Crystal	Symmetry	System	measured	Functional	Remark	Result
Hf2GeSiO8	C2/m	-	-	LAK	-	mean electron effective mass 0.44 electron masses
cubic BaSi$_2$	-	-	BaSi2 (Pnma): smallest direct gap = 1.39 eV (film, 500 nm, 295 K, direct absorption edge from photocurrent spectrum)	HSE06+D3(BJ)	-	calculated smallest direct gap 0.385 eV
Li$_2$BiAsF$_{12}$	P$\bar{1}$	+0.5% uniaxial strain parallel to [001]	-	HSE06@PBE	-	calculated band gap 4.91 eV
AlSb	-	freestanding sheet, +0.75% in-plane uniaxial strain perpendicular to the shortest lattice vector	-	LDA (VWN)	-	density of states within about 0.2 eV of the Fermi level 0.478 states/eV per atom
Mg$_2$SnBr$_6$	-	freestanding sheet, biaxial strain ε$_∥$ = +0.8%	-	GGA-PBEsol	-	energy relative to the unstrained cell 0.479 meV/atom; mean in-plane stress, positive in tension 0.279 N/m
NaCoCl3	Cmcm	+0.8% biaxial strain in the (001) plane	-	MACE-MPA-0 (machine-learned potential)	-	volume 20.9 Å³ per atom
WMn	Cmmm	-	-	LDA	-	density of states at the Fermi level 0.916 states/eV per atom; mean Fermi velocity 4.448 10⁵ m/s; spin polarisation near the Fermi level 37.76 %; largest spin moment on one atom 1.284 μB
OsCu3	P4/mmm	-	-	GGA-PBE	-	density 12.49 g/cm³; mean distance to the nearest neighbour 2.582 Å; lattice constant a 2.588 Å; lattice constant c 7.559 Å; mean distance from the Os site to its 12 nearest neighbours 2.650 Å
Ge$_5$Si	Imm2	-	-	TPSS	-	calculated band gap 0.24 eV
Sn	Pm$\bar{3}$m	-	-	PBE+D3(BJ)	doubtful	density of states within about 0.2 eV of the Fermi level 0.572 states/eV per atom; mean Fermi velocity 13.28 10⁵ m/s
Ba$_2$ScTaO$_6$	Pmm2	-	Ba2ScTaO6 (Fm-3m): band gap = 4.66 eV (powder, diffuse reflectance)	HSE	-	calculated smallest direct gap 2.887 eV
Li4TaCo3O8	R-3m	-4.5% uniaxial strain along [0001]	-	GGA-PBEsol	-	largest spin moment on one atom 2.680 μB; uniaxial stress, positive in tension -9.068 GPa
Se$_5$Te	C2	(010)-plane biaxial strain: +3%, cell clamped out of plane	-	PBE+D3(BJ)	-	energy relative to the unstrained cell 11.75 meV/atom; mean in-plane stress, positive in tension 2.329 GPa
Mn$_4$ZnAl$_{11}$	P4mm	-	-	GGA-PBE	-	largest spin moment on one atom 2.190 μB
SnGeSi	P$\bar{3}$m1	-2.25% uniaxial deformation along [11$\bar{2}$0], cell otherwise fixed	-	GGA-PBEsol	-	density of states within about 0.2 eV of the Fermi level 0.069 states/eV per atom
Si$_2$GeSn	P$\bar{6}$m2	(0001) in-plane biaxial strain of +1.2%	-	LDA	-	density of states within about 0.2 eV of the Fermi level 0.133 states/eV per atom; energy relative to the unstrained cell 3.484 meV/atom; mean in-plane stress, positive in tension 1.918 GPa
TiSiO$_4$	F$\bar{4}$3m	-	-	MACE-MPA-0 (machine-learned potential)	-	lowest optical phonon at the zone centre (negative if imaginary) -57.94 cm⁻¹
hcp Al	P6$_3$/mmc	-	Al (Fm-3m): shear modulus = 25 GPa (approximate), Young's modulus = 70 GPa (thin rod)	PET-OMAD-S (machine-learned potential)	-	shear modulus (Hill average) 19.68 GPa; Young's modulus (Hill average) 54.47 GPa; elastic constant C11 120.0 GPa; elastic constant C12 61.09 GPa; elastic constant C13 52.99 GPa; elastic constant C33 127.9 GPa
Ag<sub>2</sub>CeSi<sub>2</sub>	I4/mmm	-	volume = 19.19 Å³/atom (diffraction)	PET-OMat-S (machine-learned potential)	-	volume 19.2 Å³ per atom
CoCuAl$_2$	R3m	-	-	PET-OMat-S (machine-learned potential)	without LO-TO splitting	highest zone-center phonon frequency 359 cm⁻¹
TiPtSe$_4$	P2/m	-	-	PBE+D3(BJ)	-	density of states within about 0.2 eV of the Fermi level 0.269 states/eV per atom
Cu$_2$Al$_2$SbPCl$_2$	C2	(100)-plane biaxial strain: +1.6%, cell clamped out of plane	-	GGA-PBE	-	calculated band gap 1.30 eV
In3BN4	Pm	-	-	PBE0@PBE	-	calculated band gap 1.67 eV
Ba2SrZr3O9	Cmmm	-	-	GGA-PBEsol	-	volume 14.5 Å³ per atom
wurtzite AlN	P6$_3$mc	-	band gap = 6.2 eV (2H, 300 K)	GGA-PBEsol	-	calculated band gap 4.11 eV
AuBiF$_4$	Cmmm	-	-	GGA-PBEsol	-	volume 19.4 Å³ per atom
ZrTiS$_6$	-	freestanding sheet, biaxial strain ε$_∥$ = +4.5%	-	LDA	doubtful	electron affinity 5.39 eV
LaPbAlTiO$_6$	P4$_2$/mmc	-	-	r²SCAN	-	hole mass (harmonic mean over directions) 0.895 m_e
NaLiSe	F$\bar{4}$3m	(001)-plane biaxial strain: -2.25%, cell clamped out of plane	-	GGA-PBE	-	mean electron effective mass 0.26 electron masses
K$_4$HBr$_3$	P4/mmm	-	-	PBE+D3(BJ)	-	calculated smallest direct gap 3.749 eV
D023 HfAl$_3$	-	-	-	GGA-PBE	-	volume 17.2 Å³ per atom
Hf$_3$ZrN$_2$	Amm2	external pressure of 15 GPa	-	AM05	-	volume 14.3 Å³ per atom